Computed values

* AlPS4 (I222, No. 23), point defect I_S, 6.25% I doping: rev-vdW-DF2 calculated width of the largest electronic gap close to EF 1.024 eV, calculated E_LUMO − E_HOMO 0.000 eV
* ordered In0.4Ga0.6N (R3m, No. 160), point defect Ga_In (q = 0) (site 1 of 2), 30-atom host supercell: HSE06@PBE calculated width of the largest electronic gap close to EF 1.360 eV, calculated E_LUMO − E_HOMO 1.360 eV [lab value: In0.4Ga0.6N (alloy, P63mc): band gap 2.05 eV (film, optical transmission)]
* ScAl3O6 (R3), Lu substituting for Sc, 1 in 4: HSE06 calculated width of the largest electronic gap close to EF 7.018 eV, calculated E_LUMO − E_HOMO 7.018 eV
* rhombohedral Al4C3 (R-3m, No. 166): B3LYP calculated width of the largest electronic gap close to EF 2.881 eV, calculated E_LUMO − E_HOMO 2.881 eV [lab value: band gap 2.3 eV (single crystal, optical absorption)]
* ordered Sc0.4In0.4Al0.2N (R3m, No. 160), point defect v_In (q = 0) (site 2 of 2), 40-atom host supercell: HSE06+D3(BJ)-ATM (remark: doubtful: the moment doesn't fit the electron count, so bands are partly filled on this k-mesh) calculated width of the largest electronic gap close to EF 2.753 eV, calculated E_LUMO − E_HOMO 0.000 eV, net μ_spin per cell 2 Bohr magnetons, maximum site-projected spin moment 0.256 Bohr magnetons
* ordered Hg0.5Zn0.5Te (P6_3mc, No. 186), point defect P_Te (next to 1 Hg and 3 Zn), 25% P doping: r2SCAN calculated width of the largest electronic gap close to EF 0.437 eV
* KNa4Cl5 (C2/m), Cd substituting for Na (site 1 of 2), 1 in 12: PBE0@PBE calculated width of the largest electronic gap close to EF 3.795 eV, calculated E_LUMO − E_HOMO 1.548 eV, net μ_spin per cell 0.972 Bohr magnetons, maximum site-projected spin moment 0.252 Bohr magnetons
* ordered SnS1.75Se0.25 (Pm, No. 6), point defect P_S (site 5 of 5), 7.14% P doping: PBE+D3 (remark: doubtful: the moment doesn't fit the electron count, so bands are partly filled on this k-mesh) calculated width of the largest electronic gap close to EF 0.504 eV, calculated E_LUMO − E_HOMO 0.000 eV